DFT results

The (101) surface of CuGaAl in P4/nmm (9.9 Å film) was studied in HSE06 hybrid DFT, where its calculated band gap equals 0.00 eV.
Within SCAN+rVV10, the (101) MnFe2Ni3 surface in P4/mmm (slab thickness = 9.5 Å) (remark: doubtful: it includes the strain energy of another functional's geometry) is found to have a surface energy of 2.70 J/m2.
Substitutional Ta on the Ti site in TiPdSi in P-62m (1 out of 9) was studied in r²SCAN+rVV10, where its density of states within about 0.4 eV of the Fermi level equals 0.524 states/eV per atom.
Within r²SCAN+D3(BJ), a neutral Cd vacancy defect (site 2 of 3) in CdS in R3m (periodic cell with 24 atoms) (remark: doubtful: the moment doesn't fit the electron count, so bands are partly filled on this k-mesh) is found to have a net spin moment of the cell of 1.731 μB and a largest spin moment on one atom of 0.340 μB.
In3GaAsSb3 in R3m was studied in HSE06 hybrid DFT (remark: doubtful: it includes the strain energy of another functional's geometry), where its formation energy equals -0.24 eV/atom.
Neutral antisite S on the Au sublattice (site 1 of 2) in Tl2Au4S3 in Pmmn (36-site supercell, all Δμ = 0 relative to the elemental phases) was studied in MACE-MPA-0+D3(BJ) (machine-learned potential), where its formation energy equals 0.61 eV.
Within MS-B86bl, substitutional Y on the Cr site in hexagonal CrSi2 (1 out of 9) (remark: doubtful: it includes the strain energy of another functional's geometry) is found to have a substitution energy of 3.40 eV.
Within r²SCAN+rVV10, SnW3Se8 in P-3m1 is found to have a density of 7.982 g/cm³, a mean distance to the nearest neighbour of 2.567 Å, a lattice constant a of 7.166 Å, a lattice constant c of 6.090 Å, a mean distance from Sn to its 6 nearest neighbours of 2.681 Å and a mean distance from W to its 6 nearest neighbours of 2.561 Å.
Within r2SCAN meta-GGA, substitutional Ir on the Co site (next to 6 Co, 3 Cu and 3 Ni) in Co4NiCu2 in R3m (with 6.25% iridium) is found to have a density of states within about 0.4 eV of the Fermi level of 0.780 states/eV per atom, a spin polarisation near the Fermi level of -61.13 %, a net spin moment of the cell of 30.69 μB and a largest spin moment on one atom of 1.973 μB.
Within DFT (PBEsol), the (11-20) surface of InBi in P63mc (4.7 Å film) is found to have an ionization potential of 4.61 eV.
Within MS-B86bl, a neutral Pt vacancy in PtAl3 in Cmcm (32-atom cell) is found to have a density of states within about 0.4 eV of the Fermi level of 0.287 states/eV per atom.
Hf3ZrPd2 in P4mm was studied in optB88-vdW, where its density of states within about 0.2 eV of the Fermi level equals 0.714 states/eV per atom.
Fe3Ge in Pm-3m was studied in HSE06 hybrid DFT, where its density of states within about 0.4 eV of the Fermi level equals 0.272 states/eV per atom, its spin polarisation near the Fermi level equals -3.30 % and its largest spin moment on one atom equals 2.900 μB. In experiments on it, the ordered moment is 2.2 μB (for Fe, magnetization and Mossbauer spectroscopy).
A neutral Lu vacancy defect in LuF3 in Pm-3m (32-atom supercell, Lu-rich conditions) was studied in MACE-MPA-0 (machine-learned potential), where its formation energy equals 18.48 eV.
Within r2SCAN meta-GGA, the (100) PuOF surface in P4/nmm (slab thickness = 7.8 Å) is found to have an electron affinity of 1.80 eV.
A neutral Nb vacancy defect in YNbAsO in P4/nmm (32-site supercell, all Δμ = 0 relative to the elemental phases) was studied in r²SCAN+rVV10 (remark: doubtful), where its formation energy equals 1.43 eV.
Substitutional Sn on the Zr site (next to 2 C and 4 N) in HfZrCN in P4mm (1 out of 12) was studied in HSE06 hybrid DFT, where its substitution energy equals 6.26 eV.
the (001) perovskite SrIrO3 surface (slab thickness = 11.0 Å) was studied in HSEsol+SOC (remark: doubtful: this k-mesh is coarse for a metal), where its electron affinity equals 5.07 eV.
The (11-20) surface of HfTiN2 in R-3m (6.2 Å film) was studied in HSE06 hybrid DFT, where its work function equals 2.98 eV.
Au2Cu3 in Immm was studied in MACE-MPA-0 (machine-learned potential), where its shear modulus (Hill average) equals 32.73 GPa, its Young's modulus (Hill average) equals 90.41 GPa, its Poisson's ratio (Hill average) equals 0.381, its longitudinal speed of sound in a polycrystal equals 3.582 km/s, its transverse speed of sound in a polycrystal equals 1.569 km/s and its elastic Debye temperature equals 215.8 K.
Within WC, a (100) film of CaPdNiP2 (about 8 Å thick) is found to have a work function of 3.67 eV.
Sn2Ge3Te5 in Cm was studied in vdW-DF3-opt2 (remark: doubtful: it includes the strain energy of another functional's geometry), where its formation energy equals -0.18 eV/atom.
Within r²SCAN+rVV10, the (001) surface of IrNi3B2 in C2/m (12.0 Å film) is found to have a surface energy of 2.62 J/m2.
Within r²SCAN+rVV10, Cs2WO2F4 in C2/m (remark: doubtful: it includes the strain energy of another functional's geometry) is found to have a formation energy of -2.81 eV/atom.
La2TeH4 in R-3m was studied in ωB97X, where its calculated widest gap near the Fermi level equals 7.077 eV and its calculated gap between filled and empty levels equals 7.077 eV.
Substitutional Hf on the Al site in CsCl-type CoAl (with 12.5% hafnium) was studied in PBEsol+SOC, where its density of states within about 0.4 eV of the Fermi level equals 0.551 states/eV per atom, its largest spin moment on one atom equals 0.153 μB and its largest orbital moment on one atom, in size equals 0.005 μB.
Within DFT (PBEsol), the (10-10) surface of La3Rh2NiSn3 in P-62m (19.4 Å film) is found to have a surface energy of 1.21 J/m2.
Within r2SCAN meta-GGA, Ti5NbC2 in Pm is found to have a mean distance from Nb to its 2 nearest neighbours of 2.175 Å and a mean distance from Ti to its 2 nearest neighbours of 2.094 Å.
Within HSE06 hybrid DFT, the (100) surface of Cd5S4Se in I-4 (13.9 Å film) is found to have a calculated band gap of 1.74 eV.
Within HSE06 hybrid DFT, Pb2ClF5 in I4mm is found to have a hole mass (harmonic mean over directions) of 0.765 m_e.
Within PBEsol+D3(BJ), Cd4S3Se in Cm is found to have a volume of 25.2 Å³/atom.
the (100) CaIrGa3 surface in I4mm (slab thickness = 8.4 Å) was studied in r2SCAN meta-GGA, where its surface energy equals 0.99 J/m2.